compound; symmetry; system; theory; remark; result; lab value
hexagonal MoReS2Se2; P-6m2; -; r²SCAN+rVV10; -; electronic density of states near the Fermi level (within about 0.2 eV) 0.464 states/eV per atom; -
monoclinic Ge3Si3N8; C2; -; PBEsol; doubtful; harmonic average of the effective mass of holes over crystal directions 1.366 m₀; -
trigonal Cd6S5Se; P3m1; -; GLLB-SC; -; harmonic average of the effective mass of holes over crystal directions 0.476 m₀; -
FeCoB2; Amm2; -; PBE; -; "cell length a 3.002 Å; unit cell dimension b 2.869 Å; unit cell dimension c 7.310 Å; density 7.194 g cm⁻³; ⟨dNN⟩ 1.967 Å; shortest B–X distance (X in the first shell) 1.836 Å"; -
CaZn2P2; P-3m1; -; PBEsol; -; "cell length a 3.986 Å; unit cell dimension c 6.735 Å; density 4.172 g cm⁻³; ⟨dNN⟩ 2.506 Å; shortest P–X distance (X in the first shell) 2.408 Å; distance from phosphorus to the furthest atom in its first coordination sphere 2.500 Å"; a = 4.038, c = 6.836 Å (diffraction)
Na2YTe2F; Cmmm; -; SevenNet-0 (machine-learned potential); without LO-TO splitting; maximum zone-center phonon frequency (no LO-TO splitting) 162 cm^-1; -
γ-GaSe; R3m; -; r²SCAN+D3(BJ); -; volume 24.5 Å³ per atom; GaSe (P63/mmc): volume = 24.24 Å³/atom (diffraction)
monoclinic Pt2IrNiSi4; Pm; -; PBE; -; volume 14.4 Å³ per atom; -
orthorhombic Fe2PtPd3Ni2; Amm2; +3.6% uniaxial strain along [010]; PET-OMat-S (machine-learned potential); -; volume 13.7 Å³ per atom; -
GeHfO4; P21/m; -; PBEsol; -; "cell length a 6.046 Å; unit cell dimension b 3.860 Å; unit cell dimension c 8.957 Å; density 5.009 g cm⁻³; ⟨dNN⟩ 1.830 Å; cell angle beta (conventional cell) 91.82 degrees"; -
monoclinic ScAlNb2O8; Cm; -; PBE; -; formation energy from the elements -2.97 eV/atom; -
HfRuN2; P-3m1; -; PBEsol; -; formation energy from the elements -0.49 eV/atom; -
Mo3SnS8; P-6m2; +1% biaxial strain in the (0001) plane; r²SCAN+D3(BJ); -; "E_strain 2.959 meV per atom; mean biaxial stress (tension positive) 2.635 GPa"; -
rhombohedral YAlS3; R-3c; -; r2SCAN; doubtful: it includes the strain energy of another functional's geometry; formation energy from the elements -1.68 eV/atom; -
rhombohedral GaAl3O6; R-3; +3% uniaxial strain along [0001]; PBEsol; -; "E_strain 7.217 meV per atom; σ (uniaxial, tension positive) 8.414 GPa"; -
cubic Sc6Co7Al16; Fm-3m; -; PBE; -; cell length a 12.06 Å; -
trigonal Ga2BN2Sb; P3m1; -; r²SCAN+rVV10; -; volume 13.9 Å³ per atom; -
trigonal CdHgS2; P3m1; -; TASK; -; theoretical band gap Eg 1.38 eV; -
SrAg3AuSb2; R3m; -; PBEsol; -; electronic density of states near the Fermi level (within about 0.2 eV) 0.177 states/eV per atom; -
hexagonal BaVSe3; P63/mmc; +2% biaxial strain in the (0001) plane, other dimensions held; PET-OMat-S (machine-learned potential); -; "E_strain 5.759 meV per atom; mean biaxial stress (tension positive) 1.700 GPa"; -
monoclinic Sc3BN4; Pm; -; RPBE; -; harmonic average of the effective mass of holes over crystal directions 1.033 m₀; -
tetragonal BaAu2Se2; I4/mmm; -; PBE; doubtful; electronic density of states near the Fermi level (within about 0.2 eV) 0.044 states/eV per atom; -
trigonal Mg2Zn4S3Se3; P3m1; -; BLYP; -; volume 24.3 Å³ per atom; -
orthorhombic SrCa3Zn2As4; Amm2; -; PBE0@PBE; -; theoretical min. direct gap 1.765 eV; -